DFT results

Formula; Symmetry; Case; lab value; Functional; Remark; Result
ordered Hf0.25Zr0.25Ti0.5O2; Cm, no. 8; -; -; PBE; doubtful: the cell may not be fully relaxed; "cell length a 10.94 angstrom; length of lattice vector b 3.915 angstrom; cell length c 7.829 angstrom; ρ 5.238 g/cm3; mean NN distance 1.993 angstrom; β (conventional cell) 111.0 deg"
B1 zirconium monocarbide; -; under 10 GPa pressure; ZrC (Fm-3m) at ambient pressure: a = 4.692 Å, density = 6.7 g/cm³ (ceramic, bulk density); PBEsol; -; "cell length a 4.611 angstrom; ρ 6.994 g/cm3; mean NN distance 2.306 angstrom; shortest bond length from C to its first coordination sphere 2.306 angstrom; largest C–ligand distance in the first coordination shell 2.306 angstrom; relative volume variation -3.842 %"
ordered Hf1.5Zr1.5O; C2, no. 5; -; -; PBEsol; -; "cell length a 9.604 angstrom; length of lattice vector b 5.547 angstrom; cell length c 5.117 angstrom; ρ 10.25 g/cm3; mean NN distance 2.229 angstrom; β (conventional cell) 90.61 deg"
ordered Sc0.5Ga0.5N; P4/mmm, no. 123; under 6 GPa pressure; -; PBE; -; "cell length a 3.091 angstrom; cell length c 4.402 angstrom; ρ 5.635 g/cm3; mean NN distance 2.186 angstrom"
La3Si2N3O4; Immm, no. 71; biaxial ε∥ = +2.25%, (001) plane; -; PBE; -; "cell length a 3.724 angstrom; length of lattice vector b 3.811 angstrom; cell length c 20.79 angstrom; ρ 6.519 g/cm3; mean NN distance 2.110 angstrom; shortest bond length from Si to its first coordination sphere 1.770 angstrom"
germanium monosulfide; -; two-dimensional crystal, uniaxially strained by +1.5% along a shortest lattice vector; -; PBE; -; "cell length a 3.692 angstrom; mean NN distance 2.417 angstrom; vertical distance between the top and bottom atoms 2.549 angstrom; shortest bond length from S to its first coordination sphere 2.417 angstrom; largest S–ligand distance in the first coordination shell 2.478 angstrom; in-plane lateral strain -2.139 %"
ReMoS3Se; P3m1, no. 156; -; -; PBE+D3(BJ); -; "cell length a 3.135 angstrom; cell length c 12.35 angstrom; ρ 7.224 g/cm3; mean NN distance 2.418 angstrom; shortest bond length from Re to its first coordination sphere 2.363 angstrom; largest Re–ligand distance in the first coordination shell 2.588 angstrom"
Cu6TeSe5; P3m1; -1% biaxial strain in the (0001) plane; -; PBE; -; "cell length a 4.000 angstrom; cell length c 18.02 angstrom; ρ 6.011 g/cm3; mean NN distance 2.413 angstrom; shortest bond length from Cu to its first coordination sphere 2.378 angstrom; largest Cu–ligand distance in the first coordination shell 2.537 angstrom"
ordered MoS0.25Se1.25Te0.5; Pm, no. 6; -; -; PBE+D3(BJ); -; "cell length a 5.740 angstrom; length of lattice vector b 3.315 angstrom; cell length c 12.90 angstrom; ρ 7.213 g/cm3; mean NN distance 2.529 angstrom; β (conventional cell) 90.01 deg"
Li2MnGeO5; P4/nmm; -; -; PBE+U; -; "cell length a 6.546 angstrom; cell length c 4.521 angstrom"
thallium tetrafluoroaluminate; I4/mcm, no. 140; -; "a = 5.142, c = 12.807 Å (diffraction); TlAlF4 (tetragonal, P4/mmm): density = 6.09 g/cm³"; PBE; -; "cell length a 5.202 angstrom; cell length c 13.00 angstrom; ρ 5.803 g/cm3; mean NN distance 2.018 angstrom"
Nb2Se5; I4/mmm, no. 139; under 2 GPa pressure; -; PBEsol; -; "cell length a 6.752 angstrom; cell length c 11.38 angstrom; ρ 3.718 g/cm3; mean NN distance 2.398 angstrom; min. NN distance for Nb 2.343 angstrom"
PtZrSe2Te2; -; two-dimensional crystal; -; r²SCAN; -; "cell length a 3.866 angstrom; length of lattice vector b 6.469 angstrom; mean NN distance 2.621 angstrom; vertical distance between the top and bottom atoms 3.418 angstrom"
disilicon dinitride oxide; Cmc2_1, no. 36; biaxial ε∥ = +1.2%, (010) plane; "Si2N2O (Cmc21): a = 8.871, b = 5.491, c = 4.85 Å (diffraction, on the paper's own axes); unstrained Si2N2O (sinoite, Cmc21): density = 2.84 g/cm³ (calculated from X-ray cell)"; PBEsol; -; "cell length a 9.038 angstrom; length of lattice vector b 5.488 angstrom; cell length c 4.926 angstrom; ρ 2.723 g/cm3; mean NN distance 1.678 angstrom; shortest bond length from Si to its first coordination sphere 1.640 angstrom"
Bi2TlRbO4; C2, no. 5; -; -; PBE; -; "cell length a 7.818 angstrom; ρ 6.796 g/cm3; mean NN distance 2.276 angstrom; β (conventional cell) 126.1 deg; shortest bond length from O to its first coordination sphere 2.111 angstrom"
Ti2WTa4C7; Cm, no. 8; biaxial ε∥ = -1.6%, (001) plane; -; r²SCAN; -; "cell length a 13.42 angstrom; length of lattice vector b 3.072 angstrom; cell length c 7.697 angstrom; ρ 12.23 g/cm3; mean NN distance 2.152 angstrom; shortest bond length from Ta to its first coordination sphere 2.140 angstrom"